DFT results

Formula & Space group & System & observed & Method & Remark & Result \\
\hline
GeZr₂O₆ & P3̄m1, trigonal & - & - & MACE-MPA-0 (machine-learned potential) & - & frequency of the lowest Γ-point optical mode (negative values denote imaginary frequencies) -128.2 cm-1 \\
wolframite-type MgWO₄ & P2/c, monoclinic & biaxially strained by -0.8% in the (100) plane & unstrained MgWO4 (P2/c): refractive index 1.988 (at 633 nm, least principal value, prism coupler) & DFT-PBEsol & - & frequency of the lowest Γ-point optical mode (negative values denote imaginary frequencies) 102.5 cm-1; average ε∞ 4.431; polarization-averaged long-wavelength refractive index 2.105 \\
AlMoN2 & P63/mmc & - & - & PET-OMat-S (machine-learned potential) & - & frequency of the lowest Γ-point optical mode (negative values denote imaginary frequencies) 10.23 cm-1 \\
ZrSiC₂ & P3m1, trigonal & biaxially strained by -1.6% in the (0001) plane & - & DFT-r2SCAN & - & frequency of the lowest Γ-point optical mode (negative values denote imaginary frequencies) -42.98 cm-1 \\
galena (PbS) & Fm-3m & +0.75% biaxial strain in the (001) plane & - & DFT-PBE & - & frequency of the lowest Γ-point optical mode (negative values denote imaginary frequencies) 11.59 cm-1 \\
YScGaN₃ & P3m1, trigonal & biaxially strained by -2.4% in the (0001) plane & - & DFT-PBEsol & - & frequency of the lowest Γ-point optical mode (negative values denote imaginary frequencies) 102.5 cm-1; average ε∞ 10.01; polarization-averaged long-wavelength refractive index 3.164 \\
SiGe & R3̄m, rhombohedral & - & - & GFN1-xTB (tight binding) & - & frequency of the lowest Γ-point optical mode (negative values denote imaginary frequencies) 64.61 cm-1 \\
KAlSTe & Pmm2, orthorhombic & - & - & PET-OMAD-S (machine-learned potential) & - & frequency of the lowest Γ-point optical mode (negative values denote imaginary frequencies) 61.60 cm-1 \\
BaH2 & Pnma & +2.4% uniaxial strain along [100] & - & DFT-PBEsol & - & frequency of the lowest Γ-point optical mode (negative values denote imaginary frequencies) 62.25 cm-1; average ε∞ 4.538; polarization-averaged long-wavelength refractive index 2.130 \\
Ba2ZrTiO6 & Fm-3m & - & - & rigid-ion Morse (force field) & - & frequency of the lowest Γ-point optical mode (negative values denote imaginary frequencies) 121.1 cm-1 \\
SrPtSb & P6̄m2, hexagonal & under biaxial strain of +1.5% in the (0001) plane, other dimensions fixed & - & DFT-PBE & - & frequency of the lowest Γ-point optical mode (negative values denote imaginary frequencies) 67.61 cm-1 \\
hexagonal ZnSe & - & - & - & PET-OMAD-S (machine-learned potential) & - & frequency of the lowest Γ-point optical mode (negative values denote imaginary frequencies) 54.61 cm-1 \\
MoS₂ & - & 2D sheet, +2.4% in-plane biaxial strain & - & PET-OMat-S (machine-learned potential) & - & frequency of the lowest Γ-point optical mode (negative values denote imaginary frequencies) 265.5 cm-1 \\
Ga₂NP & P3m1, trigonal & [0001] axis strained uniaxially by +2.4% & - & DFT (LDA) & - & frequency of the lowest Γ-point optical mode (negative values denote imaginary frequencies) 92.96 cm-1 \\
InGaP2 & P3m1 & -4.5% biaxial strain in the (0001) plane, other dimensions held & - & GFN1-xTB (tight binding) & - & frequency of the lowest Γ-point optical mode (negative values denote imaginary frequencies) 25.37 cm-1 \\
Pd2SnSi & Pmn21 & - & - & PET-MAD-S 1.6 (machine-learned potential) & - & frequency of the lowest Γ-point optical mode (negative values denote imaginary frequencies) 81.26 cm-1 \\
MoSSe & - & 2D sheet & - & PBE+rVV10L & - & frequency of the lowest Γ-point optical mode (negative values denote imaginary frequencies) 201.2 cm-1 \\
LaZn₃C₂ & P6/mmm, hexagonal & - & - & PET-OMat-S (machine-learned potential) & - & frequency of the lowest Γ-point optical mode (negative values denote imaginary frequencies) -372.9 cm-1 \\
Cd2HgZn3Se6 & P3m1 & - & - & MACE-MPA-0+D3(BJ) (machine-learned potential) & - & frequency of the lowest Γ-point optical mode (negative values denote imaginary frequencies) 17.68 cm-1 \\
GaAlSb2 & P3m1 & - & - & PET-MAD-S 1.6 (machine-learned potential) & - & frequency of the lowest Γ-point optical mode (negative values denote imaginary frequencies) 49.07 cm-1 \\
GeSiO₄ & Cmmm, orthorhombic & - & - & PET-OMat-S+D3(BJ) (machine-learned potential) & - & frequency of the lowest Γ-point optical mode (negative values denote imaginary frequencies) 146.8 cm-1 \\
In₂AlSb₃ & Imm2, orthorhombic & in the Ga₂AlSb₃ lattice & - & MACE-MPA-0 (machine-learned potential) & - & frequency of the lowest Γ-point optical mode (negative values denote imaginary frequencies) 31.98 cm-1 \\
SnO₂ & C222₁, orthorhombic & in the TiO₂ lattice & - & PET-OMAD-S (machine-learned potential) & - & frequency of the lowest Γ-point optical mode (negative values denote imaginary frequencies) -55.41 cm-1 \\
SnSi₉ & I4̄m2, tetragonal & +1% [001] uniaxial strain, lateral dimensions fixed & - & DFT-PBEsol & - & frequency of the lowest Γ-point optical mode (negative values denote imaginary frequencies) 70.26 cm-1 \\
RuCuAl₂ & Amm2, orthorhombic & - & - & PET-OMat-S (machine-learned potential) & - & frequency of the lowest Γ-point optical mode (negative values denote imaginary frequencies) 95.50 cm-1 \\
Cr₂NF₂Cl & Pmmm, orthorhombic & - & - & SevenNet-0 (machine-learned potential) & - & frequency of the lowest Γ-point optical mode (negative values denote imaginary frequencies) -148.2 cm-1 \\
cubic SrTiO₃ & - & - & - & DFT (LDA) & doubtful & frequency of the lowest Γ-point optical mode (negative values denote imaginary frequencies) 52.01 cm-1 \\
Sb2S3 & - & sheet, -1% biaxial strain in its plane & - & PET-OMat-S (machine-learned potential) & - & frequency of the lowest Γ-point optical mode (negative values denote imaginary frequencies) 47.43 cm-1 \\
CsKO & F-43m & +1.6% biaxial strain in the (111) plane & - & DFT (LDA) & - & frequency of the lowest Γ-point optical mode (negative values denote imaginary frequencies) 130.0 cm-1; average ε∞ 4.064 \\
Ga₅AlSb₆ & P3m1, trigonal & - & - & DFT-PBEsol & - & frequency of the lowest Γ-point optical mode (negative values denote imaginary frequencies) 28.47 cm-1 \\
InGaPAs & P3m1 & at 3 GPa & - & PET-OMAD-S (machine-learned potential) & - & frequency of the lowest Γ-point optical mode (negative values denote imaginary frequencies) 43.25 cm-1 \\
2H-SnS2 & P-3m1 & +1% biaxial strain in the (0001) plane & - & DFT (LDA) & - & frequency of the lowest Γ-point optical mode (negative values denote imaginary frequencies) 200.6 cm-1 \\